We ran PBE on ordered HfSn0.5Si0.5O4 (I-4m2, No. 119) and found that its lattice constant a is 6.771 Å, its lattice constant c is 6.422 Å, its density is 7.125 g/cm³, its mean distance to the nearest neighbour is 1.853 Å, its shortest distance from Si to its first shell of neighbours is 1.658 Å and its longest distance from Si to its first shell of neighbours is 1.658 Å.
When CaTaNb2O6 (Amm2, No. 38) is calculated with PBEsol, the lattice constant a is 2.890 Å, the lattice constant b is 11.69 Å, the lattice constant c is 7.324 Å, the density is 6.751 g/cm³, the mean distance to the nearest neighbour is 2.020 Å and the shortest distance from Nb to its first shell of neighbours is 1.934 Å.
When Li2MnO2F (Cc, No. 9) (+1% biaxial strain in the (001) plane) is calculated with PBEsol, the lattice constant a is 5.113 Å, the lattice constant b is 8.828 Å, the lattice constant c is 5.043 Å, the density is 3.742 g/cm³, the mean distance to the nearest neighbour is 1.944 Å and the shortest distance from O to its first shell of neighbours is 1.895 Å.
We ran PBE on Fe3Co2Pt (P2/m, No. 10) and found that its lattice constant a is 2.589 Å, its lattice constant b is 3.832 Å, its lattice constant c is 7.567 Å, its density is 10.76 g/cm³, its mean distance to the nearest neighbour is 2.449 Å and its β of the conventional cell is 98.89 °.
We ran PBE on LaScBiAlO6 (R3, No. 146) and found that its lattice constant a is 5.773 Å, its lattice constant c is 13.92 Å, its density is 6.397 g/cm³, its mean distance to the nearest neighbour is 2.051 Å, its shortest distance from Sc to its first shell of neighbours is 2.125 Å and its longest distance from Sc to its first shell of neighbours is 2.221 Å.
When Eu4Fe3C6 (R-3m, No. 166) is calculated with PBE+U, the lattice constant a is 5.319 Å and the lattice constant c is 22.98 Å.
We ran PBEsol on ScInZr2N4 (Cmmm) and found that its lattice constant a is 6.413 Å, its lattice constant b is 9.187 Å, its lattice constant c is 3.222 Å, its density is 6.967 g/cm³ and its mean distance to the nearest neighbour is 2.263 Å.
When Rb4NiSi2O7 (P-1, No. 2) is calculated with PBE+U, the lattice constant a is 6.425 Å, the lattice constant b is 7.137 Å and the lattice constant c is 7.287 Å.
We ran PBEsol on a sheet of GeS and found that its lattice constant a is 3.739 Å, its mean distance to the nearest neighbour is 2.377 Å, its height between the outermost atoms is 2.418 Å, its shortest distance from S to its first shell of neighbours is 2.377 Å and its longest distance from S to its first shell of neighbours is 2.506 Å.
We ran PBE on CuCd2GaSe4 (I-42m) and found that its lattice constant a is 5.908 Å, its lattice constant c is 11.97 Å, its density is 5.356 g/cm³ and its mean distance to the nearest neighbour is 2.521 Å.
We ran LDA on ordered Sc0.5In0.5N (C2/m, No. 12) (+2.25% biaxial strain in the (001) plane) and found that its lattice constant a is 14.30 Å, its lattice constant b is 3.296 Å, its lattice constant c is 6.275 Å, its density is 6.517 g/cm³, its mean distance to the nearest neighbour is 2.249 Å and its shortest distance from N to its first shell of neighbours is 2.211 Å.
When RbMg4ScAs4 (P2/m) (+1% biaxial strain in the (001) plane) is calculated with PBEsol, the lattice constant a is 7.127 Å, the lattice constant b is 4.367 Å, the lattice constant c is 7.596 Å, the density is 3.704 g/cm³, the mean distance to the nearest neighbour is 2.695 Å and the shortest distance from Rb to its first shell of neighbours is 3.155 Å.
When YAgOS (I-4m2, No. 119) is calculated with PBE, the lattice constant a is 5.222 Å, the lattice constant c is 10.76 Å, the density is 5.541 g/cm³, the mean distance to the nearest neighbour is 2.490 Å, the shortest distance from S to its first shell of neighbours is 2.611 Å and the longest distance from S to its first shell of neighbours is 2.716 Å.
We ran PBE on LaIn3 (Pm-3m, No. 221) and found that its lattice constant a is 4.794 Å, its density is 7.283 g/cm³ and its mean distance to the nearest neighbour is 3.390 Å. As measured, it has a = 4.739 Å.
We ran PBEsol on BaSc2SnO6 (R32, No. 155) (at 4 GPa) and found that its lattice constant a is 5.629 Å, its lattice constant c is 14.07 Å, its density is 5.703 g/cm³, its mean distance to the nearest neighbour is 2.041 Å, its shortest distance from O to its first shell of neighbours is 1.989 Å and its longest distance from O to its first shell of neighbours is 2.203 Å.
When rock-salt InSb is calculated with PBEsol, the lattice constant a is 6.039 Å, the density is 7.136 g/cm³, the mean distance to the nearest neighbour is 3.019 Å, the shortest distance from In to its first shell of neighbours is 3.019 Å and the longest distance from In to its first shell of neighbours is 3.019 Å. Experiment gives InSb (F-43m) a density of 5.775 g/cm³ (298 K).
We ran PBEsol on ZnSiO3 (Cm, No. 8) (+1% uniaxial strain along [001]) and found that its lattice constant a is 11.89 Å, its lattice constant b is 2.806 Å, its lattice constant c is 6.258 Å, its density is 4.727 g/cm³, its mean distance to the nearest neighbour is 1.738 Å and its shortest distance from Si to its first shell of neighbours is 1.610 Å. In the lab, unstrained ZnSiO3 (amorphous) shows a density of 3.86 g/cm³ (glass).
When alpha-TiNBr (-4.5% uniaxial strain along [001]) is calculated with PBE+D3(BJ), the lattice constant a is 3.356 Å, the lattice constant b is 3.942 Å, the lattice constant c is 7.893 Å, the density is 4.510 g/cm³, the mean distance to the nearest neighbour is 2.198 Å and the shortest distance from N to its first shell of neighbours is 2.004 Å. As measured, TiNBr (Pmmn) has a = 3.927, b = 3.349, c = 8.332 Å (on the paper's own axes).
We ran rev-vdW-DF2 on Pt2SSeTe2 (Pm) and found that its lattice constant a is 4.979 Å, its lattice constant b is 3.902 Å, its lattice constant c is 6.756 Å, its density is 9.568 g/cm³, its mean distance to the nearest neighbour is 2.571 Å and its β of the conventional cell is 90.16 °.
When CoNi3Si8 (P4/mmm, No. 123) is calculated with r2SCAN, the lattice constant a is 3.796 Å, the lattice constant c is 10.61 Å, the density is 4.990 g/cm³ and the mean distance to the nearest neighbour is 2.301 Å.
When ordered Zr0.5Ti0.5Si (Pmn21, No. 31) is calculated with PBE, the lattice constant a is 3.727 Å, the lattice constant b is 6.772 Å, the lattice constant c is 5.183 Å, the density is 4.957 g/cm³, the mean distance to the nearest neighbour is 2.545 Å and the shortest distance from Si to its first shell of neighbours is 2.443 Å.
When Fe2Co2PtNi (Amm2) (+2.4% biaxial strain in the (010) plane) is calculated with PBEsol, the lattice constant a is 3.597 Å, the lattice constant b is 3.538 Å, the lattice constant c is 11.10 Å, the density is 11.36 g/cm³, the mean distance to the nearest neighbour is 2.523 Å and the shortest distance from Fe to its first shell of neighbours is 2.523 Å.
When PbMnO4 (P21/c) is calculated with PBE+U, the lattice constant a is 6.910 Å, the lattice constant b is 7.554 Å, the lattice constant c is 8.754 Å and the β of the conventional cell is 126.4 °.
When hcp Co is calculated with PBEsol, the lattice constant a is 2.453 Å, the lattice constant c is 3.963 Å, the density is 9.476 g/cm³, the mean distance to the nearest neighbour is 2.435 Å, the shortest distance from Co to its first shell of neighbours is 2.435 Å and the longest distance from Co to its first shell of neighbours is 2.453 Å. As measured, it has a = 2.51, c = 4.1 Å (α, hcp) and a density of 8.9 g/cm³ (α, hexagonal).